With HSE06, we obtain for ScTa3S6 (P6322) a calculated band gap of 0.6 eV.
Calculations on stannous oxide (SnO) (P212121) with HSE06 yield a calculated band gap of 1.2 eV. Experiment gives SnO (P4/nmm) a band gap of 0.7 eV.
With r²SCAN+rVV10, we obtain for hexagonal lanthanum oxysulfide a calculated band gap of 3.3 eV.
Calculations on Ba1 Ca1 Mg1 N4 W1 (P-1) with DD-r²SCANH with spin-orbit coupling yield a calculated band gap of 3.2 eV.
Calculations on titania-OI (Pbca) with r²SCANh yield a calculated band gap of 3.4 eV. In experiments on it, the band gap is 3.2 eV (brookite).
Calculations on Ga1 Ge1 Li1 P2 S2 Zn1 (P2) with HSE06 yield a calculated band gap of 2.1 eV.
With G0W0 with spin-orbit coupling, we obtain for Mo3 O12 Rb2 Te1 (P31c) a calculated band gap of 4.5 eV.
Calculations on In1 Nb1 O3 (R-3) with HSE06 yield a calculated band gap of 1.1 eV.
Calculations on Si1 Te3 Tl1 (R-3) with r2SCAN (remark: without spin-orbit coupling) yield a calculated band gap of 0.1 eV.
With evGW0, we obtain for Li6 Ni1 O7 Sc2 (P-1) a calculated band gap of 4.1 eV.
Calculations on Br2 Cl2 K1 Mg1 Na1 (Pnma) with DD-r²SCANH with spin-orbit coupling yield a calculated band gap of 8.0 eV.
With HSE06, we obtain for Cs1 K2 Ta1 Te4 (Pnma) a calculated band gap of 2.1 eV.
With HSE06, we obtain for K1 O8 Re2 Tl1 (P-1) a calculated band gap of 4.2 eV.
With HSE06, we obtain for Bi1 Na1 Se2 (C2/c) a calculated band gap of 1.0 eV.
Calculations on niobium oxide dibromide (NbOBr2) (C2) with HSE06 yield a calculated band gap of 1.7 eV.
With HSE06, we obtain for As2 Be1 Th1 (P21/c) a calculated band gap of 0.2 eV.